| formula | symmetry | case | theory | remark | result | experiment |
|---|---|---|---|---|---|---|
| TiNbGe2 | Cmmm | (100) surface, 3.6 Å film | PET-OMAD-S (machine-learned potential) | - | surface energy σ 1.90 J/m2 | - |
| Y2O3 | R-3c | neutral O vacancy, 30-atom cell | r²SCAN | - | mean outward displacement of first-shell atoms from the defect site 0.055 angstrom; largest displacement of a host atom 0.090 angstrom | - |
| BiSbI₆ | No. 146 | two-dimensional crystal, 1L | r2SCAN+D3(BJ) | - | valence band maximum below the vacuum level 6.41 eV | - |
| ordered Ta₀.₅Nb₀.₅C(110) | No. 123 | film thickness 8.9 Å | GGA-PBEsol | - | surface energy σ 1.76 J/m2 | - |
| In₃PAs₂(100) | No. 44 | film thickness 8.5 Å | GGA-PBEsol | - | calculated VBM–CBM gap 0.99 eV | bulk In3PAs2 (alloy, F-43m): band gap 0.7 eV (0 K, transmission edge and photoluminescence) |
| Ba3Zn3As2TeO14 | P321 | - | PBE+D3 | - | electron effective mass 0.48 mₑ | - |
| InBi(001) | No. 129 | film thickness 14.7 Å | GGA-PBEsol | doubtful | DOS within ~0.2 eV of EF 0.343 states/eV per atom | - |
| RuCuAl4 | R-3m | (11-20) surface, 4.1 Å film | GGA-PBE | - | DOS within ~0.2 eV of EF 0.748 states/eV per atom | - |